Simulation summary

crystal, symmetry, system, method, remark, result, lab value
tetragonal Ga₃AgNd, "I4mm, No. 107", -, r2SCAN+rVV10, -, elongation of the Wulff shape 1.21; flatness of the Wulff construction 1; Wulff-averaged surface energy 1.18 J m⁻²; formation energy of a 5 nm nanoparticle -0.323 eV per atom; sphericity Ψ of the equilibrium particle shape 0.93; relative area of the {001} form in the equilibrium morphology 6.7 %, -
orthorhombic silver indium sulfide, -, -, G0W0 with the Wannier-Mott model (from r2SCAN), with the binding by the Wannier-Mott model, computed optical bandgap at the G0W0/BSE level 1.63 eV; lowest direct excitonic transition energy from G₀W₀ and the Bethe–Salpeter equation 1.63 eV, "band gap 1.98 eV (300 K, polarized electroreflectance)"
monoclinic Sr₃OTe₂, "C2/c, No. 15", "neutral strontium vacancy, Sr-rich growth conditions", r2SCAN meta-GGA, -, E_form 6.40 eV, -
monoclinic NdSb₃Se₆, "P2₁/m, No. 11", -, r2SCAN+rVV10, 4f moments left out, magnetic moment 0.00 μB/atom, -
monoclinic BeSiAsP, "Cc, No. 9", titanium substituting for silicon, "the study of a defect (r2SCAN, against HSE06's band edges)", -, "defect formation energy E_f (E_F at midgap, most favorable chemical potentials) 1.86 eV", -
hexagonal Ga₃Ti₅Mg, "P6₃/mcm, No. 193", (101̄0)-oriented surface, RPBE, "on the Ti2Ga side of (10−10), next to Ti", activation barrier E_a for H₂O(ads) dissociation calculated with the RPBE functional 0.29 eV; E_TS for H₂O dissociation in RPBE -0.256 eV; RPBE dissociative adsorption energy of H₂O (adjacent fragments) -2.03 eV, -
Lu2MgSe4, Fd-3m, -, HSE06 hybrid DFT, -, computed E_g 2.27 eV, -
triclinic WHf₇O₁₆, "P1, No. 1", -, r2SCAN0, the magnetic order is undecided, largest atomic magnetic moment 0.93 Bohr magnetons; J_s 0.09 T; magnetic energy difference ΔE = E_other − E_FM (lowest-energy other order) 0.0 meV per magnetic atom, -
orthorhombic Ti₃MgN₄, "Cmmm, No. 65", -, r2SCAN meta-GGA, -, atomic volume 9.5 A^3/atom, -
tetragonal Sn₄CaTe₅, "I4/m, No. 87", -, r2SCAN meta-GGA, -, magnetic moment 0.00 μB/atom, -
rhombohedral GaY, "R3̄m, No. 166", -, r2SCAN+rVV10, -, volumetric mass density 5.24 g/cm3; cohesive energy of the solid 4.18 eV per atom; total DOS at the Fermi energy 0.628 per eV per atom, -
monoclinic CuAgGeSe₃, "Cc, No. 9", -, r2SCAN meta-GGA, -, K_0 59 GPa, -
Ti3Se3S, Cm, -, r2SCAN+rVV10, -, formation enthalpy -1.43 eV per atom, -
tetragonal Ru₅Zr₄Y, "P4/mmm, No. 123", (0 0 1)-oriented surface, r2SCAN meta-GGA, -, surface energy per unit area 1.98 J m⁻², -
double perovskite TaCrSr₂O₆, -, -, r2SCAN meta-GGA, -, magnetic moment 0.00 μB/atom, -
rhombohedral SnPb₄TeS₄, "R3m, No. 160", -, r2SCAN meta-GGA, -, formation enthalpy -0.57 eV per atom, -
tetragonal ordered Mg₀.₁₂₅Cd₀.₈₇₅BeO₂, "I4̄, No. 82", -, r2SCANh, -, atomic volume 10.1 A^3/atom, -
Ca2ZnAsN, P21/m, (100) surface, r2SCAN meta-GGA, -, surface energy per unit area 0.78 J m⁻², -
orthorhombic Al₂PdZr, "Cmcm, No. 63", (1 3 2)-oriented surface, r2SCAN meta-GGA, -, vacuum work function 4.33 eV, -
tetragonal Bi₃Ba₆O₂, "I4/mmm, No. 139", -, r2SCAN+rVV10, -, magnetic moment 0.00 μB/atom, -
rhombohedral WCdMg₂O₆, "R3, No. 146", -, HSE06 hybrid DFT, -, computed smallest direct gap 4.47 eV; computed band gap in the presence of spin-orbit coupling 4.26 eV; volumetric mass density 6.44 g/cm3; signed distance to the hull of all other phases (positive above) 24 meV per atom, -
hexagonal Zr₂SiN, "P6₃/mmc, No. 194", -, r2SCAN meta-GGA, -, atomic volume 15.5 A^3/atom, -
orthorhombic Ti₄ZrN₆, "Cmcm, No. 63", fluorine in an interstitial position, DFT (PBEsol), -, E_b of one added F atom -0.83 eV; ΔV on adding one F atom 20.6 Å³; net spin moment change of the simulation cell after inserting one fluorine atom 0.00 Bohr magnetons, -
orthorhombic HgBiCsTe₃, "Cmcm, No. 63", -, r2SCAN+rVV10, -, volumetric mass density 6.87 g/cm3; signed distance to the hull of all other phases (positive above) -19 meV per atom; cohesive energy of the solid 2.51 eV per atom, -
As2Se5, P-1, -, HSE06 hybrid DFT, -, computed E_g 2.20 eV, -
niggliite (SnPt), -, -, r2SCAN with the RPA's correction, -, RPA-corrected average energy of a set of vacancies 1.66 eV, -
trigonal Ti₄Ni₁₅O₂₄, "P3̄m1, No. 164", -, r2SCAN meta-GGA, -, atomic volume 10.0 A^3/atom, -
tetragonal Co₄Fe₃Si, "I4/mmm, No. 139", -, r2SCAN meta-GGA, -, K_0 209 GPa, -
Hf2ReCu, Fm-3m, (110) surface, r2SCAN meta-GGA, -, surface energy per unit area 2.17 J m⁻², -
simple hexagonal tin, -, (0001)-oriented surface, r2SCAN meta-GGA, -, vacuum work function 4.20 eV, "Sn (I41/amd): work function 4.4 eV (W0 in W = W0 + alpha T, extrapolated to 0 K, thermionic emission)"
orthorhombic Ti₂NiO₅, "Cmcm, No. 63", -, r2SCAN+U, -, Wulff-averaged surface energy 0.873 J m⁻²; surface area fraction of the dominant form on the equilibrium crystal shape 47 %; flatness of the Wulff construction 1.15; elongation of the Wulff shape 1.08; sphericity Ψ of the equilibrium particle shape 0.86; formation energy of a 5 nm nanoparticle -2.669 eV per atom, -
monoclinic Pd₅Se₄, "P2₁/c, No. 14", (1 0 2̄)-oriented surface, r2SCAN meta-GGA, -, vacuum work function 5.36 eV, -